Formula & Symmetry & System & experiment & Method & Remark & Result \\
\hline
rock-salt TiN & Fm-3m & - & shear modulus = 173 GPa (Brillouin scattering), Young's modulus = 350 GPa, C11 = 625 GPa (cubic), C12 = 165 GPa (cubic), C44 = 163 GPa (cubic) & DFT-PBEsol & - & DOS within ~0.4 eV of E$_F$ 0.398 states/eV per atom; G$_{Hill}$ 187.8 GPa; Hill-averaged Young's modulus 466.0 GPa; C$_{11}$ 606.5 GPa; C$_{12}$ 146.6 GPa; C$_{44}$ 163.9 GPa \\
AgPb$_3$ & Pm-3m & - & - & DFT-PBE & - & DOS within ~0.4 eV of E$_F$ 0.439 states/eV per atom; G$_{Hill}$ 10.20 GPa; Hill-averaged Young's modulus 28.48 GPa; highest Gamma-point phonon wavenumber of the calculated cell 77.92 cm-1; Voigt-Reuss-Hill Poisson ratio ν$_{VRH}$ 0.396; longitudinal wave velocity of the polycrystalline aggregate 2.351 km/s \\
ZnCd3O4 & Pm-3m & - & - & DFT-PBE & doubtful & DOS within ~0.4 eV of E$_F$ 0.048 states/eV per atom \\
ZrTaC2 & P4/mmm & 1 + 1 superlattice & - & PBEsol+SOC & - & DOS within ~0.4 eV of E$_F$ 0.282 states/eV per atom \\
hexagonal HfB$_2$ & - & - & shear modulus = 223 GPa (ceramic), Young's modulus = 500 GPa (polycrystal) & DFT-PBEsol & - & DOS within ~0.4 eV of E$_F$ 0.092 states/eV per atom; G$_{Hill}$ 257.0 GPa; Hill-averaged Young's modulus 583.1 GPa; C$_{11}$ 629.0 GPa; C$_{12}$ 64.79 GPa; C$_{13}$ 134.4 GPa \\
Mg$_4$Rh$_3$Au & Im-3m & - & - & DFT-PBEsol & - & DOS within ~0.4 eV of E$_F$ 0.448 states/eV per atom; G$_{Hill}$ 57.73 GPa; Hill-averaged Young's modulus 149.6 GPa; highest Gamma-point phonon wavenumber of the calculated cell 329.5 cm-1; enthalpy of mixing ΔH$_{mix}$ from the Pm-3m end members MgRh and MgAu -38.21 meV per atom; Voigt-Reuss-Hill Poisson ratio ν$_{VRH}$ 0.296 \\
Zr$_3$TiN$_4$ & Pm-3m & - & - & DFT-PBEsol & - & DOS within ~0.4 eV of E$_F$ 0.391 states/eV per atom; G$_{Hill}$ 167.0 GPa; Hill-averaged Young's modulus 416.1 GPa; highest Gamma-point phonon wavenumber of the calculated cell 539.1 cm-1; enthalpy of mixing ΔH$_{mix}$ from the Fm-3m end members TiN and ZrN 54.31 meV per atom; Voigt-Reuss-Hill Poisson ratio ν$_{VRH}$ 0.245 \\
TaV & Pm-3m & - & - & WC & - & DOS within ~0.4 eV of E$_F$ 1.528 states/eV per atom \\